Crystal  Symmetry  System  lab value  Theory  Remark  Result
monoclinic CO4Si  P2_1  -  -  DFT-LDA  -  volume 9.9 A^3/atom
β-pyrochlore CsO6W2  -  biaxial ε∥ = -3%, (001) plane  -  GGA-PBEsol  -  D_calc 7.448 g/cm^3; average nearest-neighbor distance 2.050 Å; shortest O nearest-neighbour distance 1.902 Å; longest O bond length in the first coordination shell 1.925 Å; strain component in the direction normal to (001) 2.084 %
monoclinic Ag2GePbS4  C2/m  -  -  PET-OMat-S (machine-learned potential)  -  volume 20.3 A^3/atom
B4 zinc oxide  -  ε = +2.4% along [0001], all other strain components zero  -  r2SCAN meta-GGA  -  strain-induced change in total energy 4.690 meV per atom; applied uniaxial stress (σ > 0 for tension) 5.306 GPa
orthorhombic B3CrMgO7  Cmme  -  -  PBE+U  -  cell length a 7.820 Å; unit-cell parameter b 11.88 Å; unit cell dimension c 4.492 Å
monoclinic IPSn  Cm  [010]–[001] shear strain: +2.25%  -  PBE+D3  -  calculated lowest direct bandgap 0.572 eV
orthorhombic ordered WSe1.5Te0.5  Imm2  biaxial ε∥ = -1.2%, (010) plane  -  GGA-PBE  -  calculated lowest direct bandgap 0.921 eV
tetragonal ordered Zr0.5Ti0.5S2  P-4m2  -  -  GGA-PBEsol  -  D_calc 3.933 g/cm^3; average nearest-neighbor distance 2.472 Å; cell length a 4.271 Å; unit cell dimension c 6.188 Å; avg. NN distance at the S site (2 neighbors) 2.472 Å
W2Mo2S3Te5  Pm  -1.2% biaxial strain in the (001) plane  -  rev-vdW-DF2  doubtful: the gap is so narrow that the bands may be inverted  direction-averaged hole mass mh (harmonic mean) 0.618 m₀
Li2Si2O5  Ccc2  +3% biaxial strain in the (001) plane, other dimensions held  -  PET-MAD-S 1.6 (machine-learned potential)  -  strain-induced change in total energy 12.44 meV per atom; avg. in-plane stress (+ = tension) 5.523 GPa
GaAlPSb  P3m1  -  -  GGA-PBE  -  formation energy per atom -0.23 eV/atom
cubic lithium indium iridium oxide LiInIr4O8  F-43m  -  -  MACE-MPA-0 (machine-learned potential)  -  volume 12.3 A^3/atom
orthorhombic ordered Mg0.5Zn0.5O  Pmc2_1  -  -  GGA-PBEsol  -  electron band mass 0.27 m₀
luzonite-type In3GaAs4  P-43m  -1.5% biaxial strain in the (001) plane  -  GGA-PBEsol  -  D_calc 5.610 g/cm^3; average nearest-neighbor distance 2.528 Å; shortest Ga nearest-neighbour distance 2.474 Å; longest Ga bond length in the first coordination shell 2.474 Å; strain component in the direction normal to (001) 1.638 %
zirconium disulfide  -  nanosheet  -  GGA-PBE  -  in-plane ⟨Y2D⟩ 72.57 N/m
hexagonal Ni-Au compound NiAu  P-6m2  -  -  GGA-PBE  -  D_calc 14.26 g/cm^3; average nearest-neighbor distance 2.721 Å; cell length a 2.804 Å; unit cell dimension c 4.373 Å; avg. NN distance at the Au site (12 neighbors) 2.762 Å
CuSbTe2  Pnma  -  -  RPBE+D3  doubtful: the gap is so narrow that the bands may be inverted  electron band mass 0.33 m₀
wurtzite Si0.5Ge0.5  P6_3mc  biaxial ε∥ = -1.2%, (11-20) plane  -  LAK  -  calculated lowest direct bandgap 0.970 eV
wurtzite aluminum antimonide  P6_3mc  -  AlSb (F-43m): volume = 28.86 Å³/atom (diffraction)  RPBE  -  volume 30.8 A^3/atom
vanadium ditelluride  -  nanosheet  -  GGA-PBEsol  -  highest spin moment of any atom 0.958 μB
hexagonal boron nitride  -  +1.2% uniaxial strain parallel to [11-20]  unstrained BN (hexagonal (h-BN), P63/mmc): a = 2.504, c = 6.661 Å; unstrained BN (hexagonal, P63/mmc): density = 2.3 g/cm³  rev-vdW-DF2  -  cell length a 2.514 Å; unit cell dimension c 6.589 Å; D_calc 2.268 g/cm^3; average nearest-neighbor distance 1.450 Å; shortest B nearest-neighbour distance 1.450 Å; longest B bond length in the first coordination shell 1.460 Å
tetragonal GeN2Sr  P4/nmm  -  -  MACE-MPA-0 (machine-learned potential)  -  volume 14.3 A^3/atom
NaLiCu2Se2  P4mm  +3% uniaxial strain along [001]  -  GGA-PBEsol  doubtful  longest Li bond length in the first coordination shell 3.466 Å
alpha-tungsten trioxide  P4/nmm  -  WO3 (monoclinic, P21/c): band gap = 2.8 eV  SCAN  -  calculated energy gap 0.92 eV